Ca2SrAl2As4 (space group C2/m) | PET-MAD-S 1.6 (machine-learned potential) (remark: without LO-TO splitting) | highest Γ-point phonon frequency 378 cm⁻¹
Ti2FeCo (space group P4/mmm) | SevenNet-l3i5 (machine-learned potential) (remark: without LO-TO splitting) | highest Γ-point phonon frequency 258 cm⁻¹
LaPtGa3 (space group I4mm) | PET-OMat-S (machine-learned potential) (remark: without LO-TO splitting) | highest Γ-point phonon frequency 211 cm⁻¹
Na$_{2}$TiF$_{6}$ (sodium titanium fluoride) (space group P$\bar{3}$1m, no. 162) | GGA-PBEsol (remark: without LO-TO splitting) | highest Γ-point phonon frequency 592 cm⁻¹
Na$_{2}$AgAuS$_{2}$ (sodium silver gold sulfide) (space group P$\bar{6}$m2, no. 187) | HSE (remark: without LO-TO splitting) | highest Γ-point phonon frequency 225 cm⁻¹
Fe$_{2}$AlSi (iron aluminum silicide) (space group P4/mmm, no. 123) | GGA-PBEsol (remark: without LO-TO splitting) | highest Γ-point phonon frequency 385 cm⁻¹
Cs$_{2}$SnCl$_{4}$I$_{2}$ (space group I4/mmm, no. 139) | MACE-MPA-0 (machine-learned potential) (remark: without LO-TO splitting) | highest Γ-point phonon frequency 267 cm⁻¹
Cu$_{3}$NiTe$_{4}$ (copper nickel telluride) (space group P$\bar{4}$3m, no. 215) | SevenNet-l3i5 (machine-learned potential) (remark: without LO-TO splitting) | highest Γ-point phonon frequency 170 cm⁻¹
HgB$_{4}$O$_{7}$ (space group Cmcm, no. 63) | SevenNet-0 (machine-learned potential) (remark: without LO-TO splitting) | highest Γ-point phonon frequency 1153 cm⁻¹
C$_{8}$H$_{6}$F$_{3}$NO (space group P$\bar{1}$, no. 2) | rVV10 (remark: without LO-TO splitting) | highest Γ-point phonon frequency 3338 cm⁻¹
YScCu$_{2}$O$_{2}$Se$_{2}$ (space group P4mm, no. 99) | MACE-MPA-0 (machine-learned potential) (remark: without LO-TO splitting) | highest Γ-point phonon frequency 485 cm⁻¹
Ti4ZrSiN2 (space group P-6m2) | GGA-PBEsol (remark: without LO-TO splitting) | highest Γ-point phonon frequency 596 cm⁻¹
InGaAl2O6 (space group Cm) | GGA-PBEsol (remark: without LO-TO splitting) | highest Γ-point phonon frequency 818 cm⁻¹
cubic Ba2MgUO6 (space group Fm-3m), +3% biaxial strain in the (111) plane | r²SCAN (remark: without LO-TO splitting) | highest Γ-point phonon frequency 721 cm⁻¹; vs expt.: unstrained Ba2MgUO6 (Fm-3m): highest zone-centre phonon = 753 cm⁻¹ (powder, Raman)
C$_{4}$H$_{6}$I$_{2}$N$_{2}$Zn (space group Cmcm, no. 63), at 2 GPa | rVV10 (remark: without LO-TO splitting) | highest Γ-point phonon frequency 3092 cm⁻¹
Cu$_{3}$VS$_{4}$ (copper vanadium sulfide) (space group I$\bar{4}$2m, no. 121) | PET-OMAD-S (machine-learned potential) (remark: without LO-TO splitting) | highest Γ-point phonon frequency 432 cm⁻¹
Ti$_{8}$AsP$_{3}$Sb$_{4}$ (space group I4/mmm, no. 139) | GGA-PBEsol (remark: without LO-TO splitting) | highest Γ-point phonon frequency 450 cm⁻¹
ordered Si$_{0.5}$Sn$_{0.5}$ (space group P6$_{3}$mc, no. 186), +2% biaxial strain in the (0001) plane | GGA-PBEsol (remark: without LO-TO splitting) | highest Γ-point phonon frequency 334 cm⁻¹
Na$_{2}$UO$_{4}$ (sodium uranium oxide) (space group Cmmm, no. 65) | r²SCAN (remark: without LO-TO splitting) | highest Γ-point phonon frequency 690 cm⁻¹
InGa$_{3}$Al$_{3}$Sb$_{7}$ (indium gallium aluminum antimonide) (space group R3m, no. 160) | PET-OMAD-S (machine-learned potential) (remark: without LO-TO splitting) | highest Γ-point phonon frequency 323 cm⁻¹
K$_{2}$ScAlF$_{4}$Cl$_{4}$ (space group I4/mmm, no. 139) | PET-MAD-S 1.6 (machine-learned potential) (remark: without LO-TO splitting) | highest Γ-point phonon frequency 594 cm⁻¹
Cd$_{4}$MnSe$_{4}$Te (space group I$\bar{4}$, no. 82) | PET-OMat-S (machine-learned potential) (remark: without LO-TO splitting) | highest Γ-point phonon frequency 197 cm⁻¹
Sc3GeN2 (space group P63/mmc) | PET-MAD-S 1.6 (machine-learned potential) (remark: without LO-TO splitting) | highest Γ-point phonon frequency 553 cm⁻¹
GdSc2ZnN (space group P4/mmm) | HISS (remark: without LO-TO splitting) | highest Γ-point phonon frequency 452 cm⁻¹
V6SnSb (space group Pm-3) | HISS (remark: without LO-TO splitting) | highest Γ-point phonon frequency 287 cm⁻¹
C$_{10}$H$_{4}$Cl$_{2}$N$_{4}$Se$_{4}$ (space group P2$_{1}$/c, no. 14) | PET-OMat-S+D3(BJ) (machine-learned potential) (remark: doubtful: it relaxed to a cell whose proportions differ from the given one's by over 8%; without LO-TO splitting) | highest Γ-point phonon frequency 3117 cm⁻¹
BaMgNH (space group P6$_{3}$mc, no. 186) | PET-MAD-S 1.6 (machine-learned potential) (remark: without LO-TO splitting) | highest Γ-point phonon frequency 1431 cm⁻¹
C$_{10}$H$_{6}$N$_{4}$O$_{4}$ (space group Fmmm, no. 69), at 1 GPa | r2SCAN+D3(BJ) (remark: without LO-TO splitting) | highest Γ-point phonon frequency 3220 cm⁻¹
Na2Ba2UO2S4 (space group P-1), +1.5% biaxial strain in the (001) plane | GGA-PBEsol (remark: without LO-TO splitting) | highest Γ-point phonon frequency 665 cm⁻¹
Ta$_{3}$TiC$_{2}$Pb$_{2}$ (space group P3m1, no. 156) | HSEsol (remark: without LO-TO splitting) | highest Γ-point phonon frequency 687 cm⁻¹
Tl$_{5}$AuO$_{2}$Se (space group P4/mmm, no. 123) | GGA-PBEsol (remark: without LO-TO splitting) | highest Γ-point phonon frequency 542 cm⁻¹
MgZnIn4O8 (space group Amm2) | MACE-MPA-0+D3(BJ) (machine-learned potential) (remark: without LO-TO splitting) | highest Γ-point phonon frequency 596 cm⁻¹